First-principles data

Within DFT-LDA, tetragonal Sc2YN3 (I4/mmm) is found to have a formation energy of -2.18 eV/atom. Within DFT-LDA, trigonal CrZr4NbN6 (P-3m1) (remark: doubtful: it includes the strain energy of another functional's geometry) is found to have a formation energy of -2.02 eV/atom. monoclinic CuCdZn2O4 (Pm) was studied in DFT (PBEsol), where its formation energy equals -1.06 eV/atom. Within PET-OMAD-S (machine-learned potential), monoclinic BaSrPd4Sb4 (C2/m) is found to have a formation energy of -0.79 eV/atom. Within MACE-MPA-0 (machine-learned potential), orthorhombic Co2NiSi6 (Cmmm) is found to have a formation energy of -0.47 eV/atom. Within DFT-LDA, VSe (Fm-3m) (started as rocksalt) (remark: not the ground state; doubtful: it includes the strain energy of another functional's geometry) is found to have a formation energy of -0.26 eV/atom. monoclinic K2BiSbTe4 (C2/m) was studied in r2SCAN meta-GGA (remark: doubtful: it includes the strain energy of another functional's geometry), where its formation energy equals -0.67 eV/atom. PdSe (P42/m) was studied in DFT (PBE), where its formation energy equals -0.33 eV/atom. trigonal Ti2NbCN2 (P-3m1) was studied in optB88-vdW (remark: doubtful: it includes the strain energy of another functional's geometry), where its formation energy equals -1.40 eV/atom. Within DFT (PBE), hexagonal Ti9V4Si (P63/mmc) is found to have a formation energy of -0.09 eV/atom. Within DFT (PBE), cubic Ca3Ni4As4 (I-43m) is found to have a formation energy of -0.69 eV/atom. monoclinic Ni2InSb (P21) was studied in r2SCAN meta-GGA (remark: doubtful), where its formation energy equals 0.01 eV/atom. TaNbO5 (P2/m) was studied in SevenNet-l3i5 (machine-learned potential), where its formation energy equals -2.68 eV/atom. rhombohedral NiAg (R-3m) was studied in r2SCAN meta-GGA, where its formation energy equals 0.33 eV/atom. Within r2SCAN+rVV10, GaGeSbSe4 (I-4m2) (remark: doubtful: it includes the strain energy of another functional's geometry) is found to have a formation energy of -0.21 eV/atom. Experimentally, Ti2N (P42/mnm) has a formation enthalpy of -397.4 kJ/mol (handbook value quoted as experimental). Within SevenNet-l3i5 (machine-learned potential), δ′-dititanium nitride is found to have a formation energy of -1.36 eV/atom. Within r2SCAN meta-GGA, Ba2ZrNbO6 (P4/mmm) is found to have a formation energy of -3.39 eV/atom. Within PBE+D3(BJ), In2Sb2SeTe5 (Cm) is found to have a formation energy of -0.22 eV/atom. orthorhombic WMo3Ni2Pt2 (Pmm2) was studied in PET-OMat-S (machine-learned potential), where its formation energy equals -0.15 eV/atom. Ag2In (P63/mmc) was studied in DFT (PBE), where its formation energy equals 0.00 eV/atom. GdCo2Ga9 (P6/mmm) was studied in PBE+U, where its formation energy equals -0.27 eV/atom. Measurements on TaN (hexagonal) find a formation enthalpy of -251 kJ/mol (298 K). Within DFT (PBE), theta-TaN (P-6m2) (remark: doubtful: it includes the strain energy of another functional's geometry) is found to have a formation energy of -1.15 eV/atom. In2TaNbO8 (I-4m2) was studied in MACE-MPA-0 (machine-learned potential), where its formation energy equals -2.12 eV/atom. Experiment gives K2ReBr6 (Fm-3m) a formation enthalpy of -1036 kJ/mol (solution thermochemistry). cubic dipotassium hexabromorhenate was studied in r2SCAN meta-GGA (remark: not the ground state; doubtful: it includes the strain energy of another functional's geometry), where its formation energy equals -1.30 eV/atom. cubic TlCrSiO4 (P213) was studied in PBE+U, where its formation energy equals -2.26 eV/atom. Within SevenNet-l3i5 (machine-learned potential), tetragonal CeFeCoGe2 (I-4m2) is found to have a formation energy of -0.56 eV/atom. Within r2SCAN+rVV10, hexagonal SnMgSe2 (P-6m2) is found to have a formation energy of -0.69 eV/atom. Within PET-OMat-S (machine-learned potential), tetragonal CoNiSn2 (P4/mmm) is found to have a formation energy of 0.08 eV/atom. Within PBEsol+D3(BJ), GeSiO4 (P1) (P1 order with 50% unlike pairs) (remark: doubtful: it includes the strain energy of another functional's geometry) is found to have a formation energy of -2.26 eV/atom. monoclinic Pb8S2Se3Te3 (Pm) was studied in DFT-LDA (remark: doubtful: it includes the strain energy of another functional's geometry), where its formation energy equals -0.28 eV/atom. Experiment gives AuIn2 (Fm-3m) a formation enthalpy of -18 kcal/mol, or -0.26 eV/atom (298.15 K). Within DFT (PBE), AuIn2 (Fm-3m) is found to have a formation energy of -0.24 eV/atom. monoclinic Pb2TeS5 (C2/c) was studied in LAK (remark: doubtful: it includes the strain energy of another functional's geometry), where its formation energy equals -0.19 eV/atom.